Calculated properties

* Ag₄Au₅Pt (No. 123), nickel atom occupying a silver lattice site (site 1 of 2), site fraction 1/16: PBEsol density of states within about 0.4 eV of the Fermi level 0.414 states/eV per atom
* C15 Co₂Ta (No. 227), platinum atom occupying a tantalum lattice site, site fraction 1/8: PBEsol+DMFT largest lasting moment of a d shell in the paramagnet 0.330 μB, largest instantaneous moment of a d shell 1.509 μB
* Cd8SeTe7 (Pmm2): M08-SO (remark: doubtful) refractive index at 589 nm 2.567, refractive index at 193 nm 2.814, extinction coefficient at 193 nm 2.683
* TeO2 (Fdd2): TM (remark: doubtful: it includes the strain energy of another functional's geometry) energy of formation -1.1 eV/atom; vs measured: TeO2 (P41212): formation enthalpy -77.1 kcal/mol (298 K)
* Mo₂MgSi₂ (No. 127), tungsten atom occupying a molybdenum lattice site, site fraction 1/12: r²SCAN density of states within about 0.4 eV of the Fermi level 0.190 states/eV per atom
* Pt7PdGe3Si5 (Pm), neutral Pt vacancy (next to 1 Ge, 4 Pt and 5 Si), 32-atom cell, from the pure elements: TPSS (remark: doubtful: it includes the strain energy of another functional's geometry) defect formation energy 1.9 eV
* Al₂CoMn₂B₂ (No. 65): PBEsol density of states within about 0.4 eV of the Fermi level 0.555 states/eV per atom, spin polarisation near the Fermi level 15.76 %, largest spin moment on one atom 0.347 μB
* Ti₂ZrCo₂Ge₄ (No. 12): PET-OMat-S (machine-learned potential) energy of formation -0.5 eV/atom
* Cu4Mo3WO14 (P1): PBEsol (remark: doubtful: the cell isn't fully relaxed) bulk modulus 61 GPa
* Ag₄PdSr (No. 216), neutral vacant silver site, pure-element reservoirs, 24-atom supercell: HSE06 (remark: doubtful: it includes the strain energy of another functional's geometry) defect formation energy 0.6 eV
* Ru₂ScKO₆ (No. 44): r²SCAN density of states within about 0.4 eV of the Fermi level 0.282 states/eV per atom, spin polarisation near the Fermi level -83.15 %, largest spin moment on one atom 1.178 μB
* Sn₂Ag₂La (No. 139), (100) slab, d_slab = 6.8 Å: LDA work function 4.1 eV
* ordered Mg₀.₅Cd₀.₅Se₀.₆₂₅Te₀.₃₇₅ (No. 6), sodium atom occupying a magnesium lattice site (site 2 of 4), site fraction 1/8: r²SCAN substitution energy 1.6 eV
* triclinic thallium antimony sulfide: HSE06 volume 29 Å³/atom; vs measured: volume 26.66 Å³/atom (diffraction)
* ZnCu₂Au (No. 119), (100) slab, d_slab = 3.8 Å: HSE06 computed band gap 0.0 eV
* Ti₂Cd₂Tl₃CsO₈ (No. 81): PBEsol mean electron mass 1.14 m_e
* Cu3Au-type Ir₃Nb, silicon atom occupying an iridium lattice site, site fraction 1/24: HSE06 density of states within about 0.4 eV of the Fermi level 0.259 states/eV per atom
* Cu₂MgP₂O₈ (No. 1), antimony atom occupying a phosphorus lattice site (site 2 of 2), site fraction 1/8: BEEF-vdW net spin moment of the cell 0.001 μB, largest spin moment on one atom 0.610 μB
* Ti₄HfC₂N₃ (No. 160), phosphorus atom occupying a carbon lattice site (next to 6 Ti), site fraction 1/8: r2SCAN+SOC (remark: doubtful: it includes the strain energy of another functional's geometry) substitution energy 1.7 eV
* Pt₅Rh (No. 123): r²SCAN lattice constant a 2.764 Å, lattice constant c 11.80 Å, density 19.86 g/cm³, mean distance to the nearest neighbour 2.741 Å, shortest distance between two atoms 2.718 Å
* ordered MgSn₀.₅Ge₀.₅N₂ (No. 7): PBEsol+D3(BJ) (remark: doubtful: it includes the strain energy of another functional's geometry) energy of formation -0.8 eV/atom
* zinc metavanadate (No. 38): HSE06 computed widest gap near the Fermi level 3.304 eV, computed gap between filled and empty levels 3.304 eV; vs measured: ZnV2O6 (C2/m): band gap 2.09 eV (powder, diffuse reflectance)
* YSI, Se substituting for S in a sheet, 1 in 12: PET-MAD-S 1.6 (machine-learned potential) substitution energy 0.5 eV
* VW3 (Fm-3m), (110) surface, 8.8 Å film: r²SCAN mean distance to the nearest neighbour 2.649 Å, distance between the film's outermost nuclei 6.513 Å, shortest distance between two atoms 2.645 Å